Calculated properties

- Mg2 O12 Si5 (#13): r²SCAN (remark: without LO-TO splitting) top zone-centre optical mode 1196 cm^-1
- NaBaCdGaS4 (I-4): r²SCAN max. k_t² 2.9 %, maximum longitudinal piezoelectric coefficient d33 12.1 pC/N, maximum longitudinal piezoelectric stress coefficient 0.44 C/m2, highest e31,f of a substrate-clamped film 0.87 C/m2, g33,max 112.8 mV m/N, maximum piezoelectric energy-harvesting FOM (e31,f)²/(ε_0ε_r) 6.8 GPa
- Ni3 Pa2 Pr1 (#63): r²SCAN mean atomic volume 19.7 Å³/atom
- Al2 La8 Lu1 O24 Sc5 (#2): r²SCAN calculated bandgap 4.47 eV
- O11 Ti3 V2 (#15): Meep, on r2SCAN+U with the gap of HSE06 wire-grid PER at 248 nm 49.1 dB, optical transmission through the wire-grid polarizer (WGP) at 248 nm 40 %
- Ge1 Pd4 Rh4 (#139): r²SCAN bulk modulus B0 219 GPa
- Bi1 Lu2 Sc2 Si1 Te2 (#166): r²SCAN bulk modulus B0 64 GPa
- Al6 Li8 Nb9 O50 Ta1 Ti6 (#1): r²SCAN calculated bandgap 2.20 eV
- Al1 Hg1 In1 Se4 (#82): r2SCAN+rVV10 a-axis lattice thermal conductivity at 300 K (r2SCAN, phonon BTE) 1.77 W/(m·K), r2SCAN lattice thermal conductivity κL in the b direction at 300 K from the phonon Boltzmann equation 1.77 W/(m·K), lattice thermal conductivity along the c axis at 300 K (BTE, r2SCAN) 1.70 W/(m·K), mean free path above which phonons carry half of the heat at 300 K (Boltzmann transport, r²SCAN) 69.7 nm, directionally averaged lattice thermal conductivity κl at 300 K for a monoisotopic composition (Peierls–Boltzmann equation, r2SCAN) 1.76 W/(m·K), four-phonon scattering fraction for heat-carrying modes at 300 K from the Boltzmann transport equation with r2SCAN 17.1 %
- BaNi3Ge2 (P63/mmc): r²SCAN mean atomic volume 17.7 Å³/atom
- Ge1 S1 (#166): HSE06, on the structure from r2SCAN+rVV10, of the electrons alone, at long wavelengths optical birefringence from the HSE06 hybrid functional 1.422, HSE06 refractive index 3.442 [measured: Ge1 S1 (Pnma): refractive index 3.48 (at 589 nm)]
- Ho1 Se2 Tl1 (#166): HSE06 (remark: 4f levels left out) calculated bandgap 1.68 eV
- As1 Rh1 Se1 (#198): r2SCAN+D4 shear modulus 94 GPa, elastic modulus (E) 234 GPa
- NbO-type MoN: r²SCAN mean atomic volume 11.4 Å³/atom [measured: MoN (P63mc): volume 10.01 Å³/atom (diffraction)]
- Be1 Cu1 (#166), spin-orbit: if heavy: linear response in r2SCAN r2SCAN e-ph coupling parameter λ (incl. SOC correction, if any) 0.40
- (SF3)(BF4) (Pnma): HSE06+D3 net magnetic moment μ 0.00 Bohr magnetons per atom
- Mg3AsP (P3m1): HSE06 calculated bandgap 1.70 eV
- NiGeTe (Pbca): r2SCAN, with independent particles film extinction coefficient at 365 nm 3.29, thin-film refractive index (n) at λ = 365 nm 2.55
- S2 Sb2 Se1 (#62): r2SCAN+rVV10 formation energy from the elements -0.31 eV per atom
- H1 Nb3 Ru2 Sc1 Tc2 (#123): r²SCAN density 9.16 g/cc, ΔE vs. competing phases 20 meV/atom, cohesive energy of the solid 6.11 eV per atom, total density of states (TDOS) at EF 0.49 per eV per atom
- ZrTaN3 (R-3): r²SCAN formation energy from the elements -1.47 eV per atom
- Ni1 Pd2 Ti1 (#123): r²SCAN degree of current spin polarization (negative when minority-spin dominated) 0.00 %, smallest principal value of the plasma frequency tensor 2.59 eV, max. eigenvalue of the ωp tensor 2.66 eV, ρ × λ 33.6 10⁻¹⁶ Ω m², best-axis ρλ product 33.1 10⁻¹⁶ Ω m², resistivity scaling figure of merit ρ0 × λ (worst axis) 33.8 10⁻¹⁶ Ω m²
- Be1 Cr2 O4 (#227), temperature: 300: Boltzmann equation in r2SCAN+U mean relative phonon linewidth at 300 K (BTE, r2SCAN+U) 0.36 %, off-diagonal share of the phonon thermal conductivity at 300 K in an r2SCAN+U BTE calculation 1.19 %
- calcite-type AlBO3: r2SCAN, from the elastic constants longitudinal sound velocity vl (polycrystalline average) 10.94 km/s, shear-wave speed in the polycrystal 6.52 km/s, θD from the elastic constants Cij 1067 K